According to r²SCAN, 2H delafossite CuYO₂ ((0001)-plane biaxial strain: +1%, cell clamped out of plane) has a lowest optical phonon frequency at Γ (imaginary shown as negative) of 41.19 cm-1, an ε∞ (isotropic average) of 4.602, a n∞ (orientational average) of 2.145 and a refractive index difference ne − no of -0.153.

According to GGA-PBEsol, ordered CaAuAs₀.₂₅P₀.₇₅ [Imm2, no. 44] has a lowest optical phonon frequency at Γ (imaginary shown as negative) of 41.62 cm-1.

At the Stillinger-Weber (force field) level, Hg4ZnS5 [I-4m2] shows a lowest optical phonon frequency at Γ (imaginary shown as negative) of 35.24 cm-1.

At the r²SCAN level, ZnTe [F-43m] (+1.5% shear strain between [001] and [110]) shows a lowest optical phonon frequency at Γ (imaginary shown as negative) of 174.7 cm-1, an ε∞ (isotropic average) of 7.853 and a n∞ (orientational average) of 2.802. Experiment gives unstrained ZnTe (F-43m) an electronic permittivity of 7.28. Experiment gives unstrained ZnTe (cubic, point group -43m, F-43m) a refractive index of 3.06 (single crystal, at 589 nm).

At the rVV10 level, GeSc₂Te₄ [R3̄m, no. 166] shows a lowest optical phonon frequency at Γ (imaginary shown as negative) of 41.36 cm-1.

At the r2SCAN+D3(BJ) level, t-Se shows a lowest optical phonon frequency at Γ (imaginary shown as negative) of 107.1 cm-1, a direction-averaged lattice contribution to the thermal conductivity at room temperature of 2.092 W/m-K, a κ_lat ⊥ c at room temperature of 0.809 W/m-K, a c-axis component of the lattice thermal conductivity tensor at room temperature of 4.657 W/m-K and an orientation-averaged phonon thermal conductivity at room temperature for isotopically pure material of 2.131 W/m-K. Experiment gives it a thermal conductivity of 2 W/(m K) (298 K), a thermal conductivity of 1.31 W/(m K) (gray (trigonal), in the basal plane, 298 K) and a thermal conductivity of 4.5 W/(m K) (along c, 300 K).

At the HSE level, GaIn₃NAs₃ [P3m1, no. 156] shows a lowest optical phonon frequency at Γ (imaginary shown as negative) of 37.66 cm-1.

At the r²SCAN level, FrTl2NbS4 [I-42m] (-0.8% uniaxial strain along [110]) shows a lowest optical phonon frequency at Γ (imaginary shown as negative) of 25.39 cm-1, an ε∞ (isotropic average) of 5.039 and a n∞ (orientational average) of 2.245.

According to GGA-PBEsol, InPdZrLi [F4̄3m, no. 216] has a lowest optical phonon frequency at Γ (imaginary shown as negative) of 159.0 cm-1 and a refractive index difference ne − no of 0.000.

At the r2SCAN+D3(BJ) level, HfZrTiTeS5 [P1] shows a lowest optical phonon frequency at Γ (imaginary shown as negative) of 62.29 cm-1.

At the GGA-PBEsol level, NbTa₂Si₂ [P4/mbm, no. 127] shows a lowest optical phonon frequency at Γ (imaginary shown as negative) of 66.61 cm-1.

According to GGA-PBEsol, BiSnHgP [I2₁2₁2₁, no. 24] (same cell size and shape as HgSnBiAs) has a lowest optical phonon frequency at Γ (imaginary shown as negative) of 18.65 cm-1.

According to HISS, AuAgPd₂ [P2/m, no. 10] has a lowest optical phonon frequency at Γ (imaginary shown as negative) of 77.01 cm-1.

According to r²SCAN, BiAuS₂ [R3̄m, no. 166] ((0001)-plane biaxial strain: +1.5%, cell clamped out of plane) has a lowest optical phonon frequency at Γ (imaginary shown as negative) of 37.24 cm-1, an ε∞ (isotropic average) of 8.643 and a n∞ (orientational average) of 2.940.

According to GGA-PBEsol, Bi₄MgO₈ [P1̄, no. 2] has a lowest optical phonon frequency at Γ (imaginary shown as negative) of 54.32 cm-1.

According to r²SCAN, MnIrO3 [R-3] (remark: not the ground state) has a lowest optical phonon frequency at Γ (imaginary shown as negative) of 153.5 cm-1.

At the HSE level, TiMoCN [R3m, no. 160] (P = 7.5 GPa) shows a lowest optical phonon frequency at Γ (imaginary shown as negative) of 181.3 cm-1.

At the r²SCAN level, V₃N [P6₃22, no. 182] shows a lowest optical phonon frequency at Γ (imaginary shown as negative) of 69.87 cm-1.

At the GGA-PBEsol level, ordered BaGaTa₀.₅Nb₀.₅O₅ [P1̄, no. 2] shows a lowest optical phonon frequency at Γ (imaginary shown as negative) of 56.16 cm-1, an ε∞ (isotropic average) of 4.527 and a n∞ (orientational average) of 2.128.

According to r²SCAN, AlPd₂Mg₂ [Immm, no. 71] has a lowest optical phonon frequency at Γ (imaginary shown as negative) of 82.12 cm-1.

At the r²SCAN level, tetragonal BaO₂ [I4/mmm, no. 139] shows a lowest optical phonon frequency at Γ (imaginary shown as negative) of 169.2 cm-1.

At the r²SCAN level, HfZnO₃ [R3c, no. 161] (+1.5% uniaxial strain parallel to [11̄00]) shows a lowest optical phonon frequency at Γ (imaginary shown as negative) of 77.76 cm-1, an ε∞ (isotropic average) of 4.392 and a n∞ (orientational average) of 2.096.

According to HSE06+D3, CdCl2-type MgCl₂ (applied [11̄00]–[112̄0] shear of +5.4%) has a lowest optical phonon frequency at Γ (imaginary shown as negative) of 150.1 cm-1.

At the PBEsol+SOC level, K3ClBr2 [P-3m1] shows a lowest optical phonon frequency at Γ (imaginary shown as negative) of 56.50 cm-1.

At the r²SCAN level, ScRh3B2 [P6/mmm] shows a lowest optical phonon frequency at Γ (imaginary shown as negative) of -25.21 cm-1.

According to GGA-PBEsol, ZrSc₂MgO [P4/mmm, no. 123] has a lowest optical phonon frequency at Γ (imaginary shown as negative) of 192.1 cm-1, an e-ph resistivity at room temperature (I ∥ ab) of 26.45 μΩ-cm, a c-axis electron-phonon resistivity at room temperature of 23.70 μΩ-cm, an electron-phonon coupling constant λ of 0.317 and a mean free path of electrons at room temperature of 6.852 nm.

According to HSE, NaO₃ [P2₁, no. 4] (P = 5 GPa) (remark: doubtful: the cell's symmetry or starting geometry may have kept it from a lower structure) has a lowest optical phonon frequency at Γ (imaginary shown as negative) of 81.04 cm-1.

According to r²SCAN, chalcopyrite AlAgS₂ ((001)-plane biaxial strain: +2.4%, cell clamped out of plane) has a lowest optical phonon frequency at Γ (imaginary shown as negative) of 40.10 cm-1.

According to r²SCAN, MgHg2S3 [Cc] (+3.6% uniaxial strain along [010]) has a lowest optical phonon frequency at Γ (imaginary shown as negative) of 22.17 cm-1.

At the PET-OMAD-S (machine-learned potential) level, NaRb₂P [P6₃/mmc, no. 194] ((0001)-plane biaxial strain: +1.5%, cell clamped out of plane) shows a lowest optical phonon frequency at Γ (imaginary shown as negative) of 52.63 cm-1.

According to GAM, ZnCuPtHf [F4̄3m, no. 216] (same cell size and shape as TaPtCuZn) has a lowest optical phonon frequency at Γ (imaginary shown as negative) of 131.6 cm-1.

At the MACE-MPA-0 (machine-learned potential) level, ε-Ti2N [P42/mnm] (-3% biaxial strain in the (110) plane) shows a lowest optical phonon frequency at Γ (imaginary shown as negative) of 73.47 cm-1.